Computed values

[WC] trigonal Sn2GeSi5 (#156), +1.6% biaxial strain in the (0001) plane, other dimensions held (remark: doubtful: the average over energy may be far from the value at the Fermi level itself, and can even change the other way): density of states within about 0.2 eV of the Fermi energy = 0.093 states/eV per atom
[DFT (PBEsol)] β-MoB2, at 5 GPa: minimum optical phonon frequency ω_min at the Γ point (imaginary modes negative) = 198.2 1/cm
[DFT (PBEsol)] tetragonal Hf2Si3C5 (#119): stiffness matrix element C33 = 312.7 GPa, stiffness matrix element C44 = 29.83 GPa, VRH Poisson's ratio = 0.362, polycrystalline longitudinal elastic wave velocity v_l = 6.234 km s⁻¹, speed of sound (shear waves, polycrystal) = 2.898 km s⁻¹, θ_D^el = 420.6 K
[LDA+U] Na3VO4 (P-43m): minimum optical phonon frequency ω_min at the Γ point (imaginary modes negative) = 124.7 1/cm
[DFT-LDA] A-type Y2O3 (remark: without LO-TO splitting): highest-frequency Γ mode without LO–TO splitting = 526 1/cm; vs experiment: Y2O3 (Ia-3): highest zone-centre phonon = 592 cm⁻¹ (powder, Raman)
[r2SCAN+rVV10] orthorhombic InGa3AsBi3 (#38), +0.5% biaxial strain in the (001) plane: calculated energy band gap = 0.00 eV
[DFT (PBEsol)] CdHg4SeS2Te2 (Cm): bulk modulus = 49 GPa
[r2SCAN+SOC] tetragonal ZrCoNiSi2 (#119), +2% uniaxial strain along [001]: net spin moment = 0.25 μB/atom
[DFT (PBEsol)] cubic TiCo7 (#225): bulk modulus = 219 GPa
[WC] tetragonal Ti2CoH2 (#139): density of states within about 0.2 eV of the Fermi energy = 0.639 states/eV per atom, DOS spin polarization near E_F = 38.73 %, highest spin moment of any atom = 0.882 Bohr magnetons
[SevenNet-0 (machine-learned potential)] cubic Sr6HfO8 (#225): enthalpy of formation = -2.97 eV/atom
[rVV10] triclinic Al2SeSH2 (#1): enthalpy of formation = -0.57 eV/atom
[evGW0@r2SCAN] Cd2ZnS3 (P63mc): calculated lowest direct band-gap energy E_dir = 2.554 eV
[DFT-LDA] tetragonal NbRuIr2 (#123): V/N = 14.2 Å3/atom
[DFT (PBEsol)] tetragonal Ti7Au (#123): enthalpy of formation = -0.10 eV/atom
[PET-OMat-S (machine-learned potential)] monoclinic Y2ScPt6Pd3 (#12): bulk modulus = 159 GPa